First-principles data

crystal, symmetry, system, method, remark, volume [Å³/atom], experiment
Pt2Ni3TiAl6, Amm2, +0.75% uniaxial strain along [100], r²SCAN, -, 13.4, -
SrCaMg4Al4N8, P1, ε_biax = +2.25% in the (001) plane, r²SCAN, -, 12.5, -
TiNb2AlC2, P6_3/mmc, -, SOGGA, -, 12.7, -
LiNbFeSn, F-43m, +1% biaxial strain in the (001) plane, PET-OMat-S (machine-learned potential), -, 14.8, -
FeNb2O6, P42/mnm, -, r²SCAN, -, 11.5, FeNb2O6 (Pbcn): volume = 11.43 Å³/atom (diffraction)
ferric antimonate, I4_1md, -, GGA-PBEsol, -, 11.0, -
PdCo6Sn4, P3m1, -, PET-OMat-S (machine-learned potential), -, 15.5, -
RaN2, C2/c, +0.75% biaxial strain in the (010) plane, r²SCAN, -, 20.3, -
RbLa2TlSe4, P-6m2, -, r²SCAN, -, 33.3, -
Mn3B4, Immm, -, SevenNet-l3i5 (machine-learned potential), -, 8.0, volume = 8.24 Å³/atom (diffraction)
Ca2MgO3, P-3m1, -, MACE-MPA-0 (machine-learned potential), -, 12.6, -
silver(I) dicyanamide, Pnma, ε_biax = -1.5% in the (001) plane, SevenNet-l3i5 (machine-learned potential), doubtful: it relaxed to a cell whose proportions differ from the given one's by over 8%, 17.8, unstrained AgC2N3 (Pnma): volume = 14.53 Å³/atom (diffraction)
CaInSn, P63/mmc, at 1.5 GPa, r²SCAN, -, 26.1, -
Ir5Sn2, P4/mmm, -, optB86b-vdW, -, 17.2, -
TaNbN, Cm, -1.5% biaxial strain in the (001) plane, PET-OMAD-S (machine-learned potential), -, 13.0, -
Mo2RuCo3, R-3m, -, GGA-PBEsol, -, 12.4, -
C4H7BrINTe2, Cc, -, PET-OMat-S (machine-learned potential), -, 18.4, -
zinc aluminum sulfide, P-3m1, -, r²SCAN+D3(BJ), -, 19.9, ZnAl2S4 (Fd-3m): volume = 17.88 Å³/atom (diffraction)
digallium pentatelluride, Cmc2_1, under uniaxial strain of +1.6% in the [100] direction, r²SCAN+D3(BJ), -, 32.5, -
BiSF, Pnma, -, DFT-LDA, -, 17.6, -
BaCaCdSb2, Cmc21, +1% uniaxial strain along [100], r²SCAN, -, 33.7, -
α-diiron trioxide, -, 10 GPa, GGA-PBEsol, -, 8.2, Fe2O3 (R-3c) at ambient pressure: volume = 10.06 Å³/atom (diffraction)
Sc2FeZn4Ge2, I4/mmm, magnetic moments reversed on every other (101) plane, GGA-PBEsol, -, 16.4, -
WIr2Co, Ama2, -, MACE-MPA-0 (machine-learned potential), -, 13.8, -
LaMnSbO6, P312, -, r²SCAN+rVV10, -, 13.1, -
MgLa2CoAu, P4/mmm, -, MACE-MPA-0 (machine-learned potential), -, 26.5, -
Ta2Ru5Co, P4/mmm, ε_biax = -1.5% in the (100) plane, r²SCAN, -, 14.0, -
indium(II) sulfide, P6_3/mmc, 2 GPa, DFT-LDA, -, 24.0, InS (Pnnm) at ambient pressure: volume = 23.29 Å³/atom (diffraction)
GaS, R-3m, -2% biaxial strain in the (10-10) plane, rev-vdW-DF2, -, 21.1, unstrained GaS (P63/mmc): volume = 21.57 Å³/atom (diffraction)
NaBi2S3F, P21/m, -, GGA-PBEsol, -, 22.4, -
FeRhAu, P4/nmm, -, MACE-MPA-0 (machine-learned potential), -, 15.0, -
C4H9NO2Se, P-1, -, r²SCAN+D3(BJ), -, 8.9, -